| Compound | Symmetry | System | Theory | Result | experiment |
|---|---|---|---|---|---|
| tetragonal ZnGe2Sn3O6 | P4mm | - | DFT (LDA) | calculated band gap 1.28 eV | - |
| tetragonal NbTiCN | P4/mmm | - | MACE-MPA-0 (machine-learned potential) | elastic constant C44 138.4 GPa; Poisson's ratio (Hill average) 0.268; longitudinal speed of sound in a polycrystal 8.906 km/s; transverse speed of sound in a polycrystal 5.017 km/s; elastic Debye temperature 760.1 K | NbTiCN (alloy, Fm-3m): Poisson's ratio = 0.22 (sound velocity) |
| HfTi2VO8 | Cm | +1.5% biaxial strain in the (001) plane | DFT-PBE | longest distance from Hf to its first shell of neighbours 2.260 Å; strain normal to the (001) plane -1.079 % | - |
| ScGaN2 | I41/amd | - | PET-OMAD-S (machine-learned potential) | formation energy -1.09 eV per atom | - |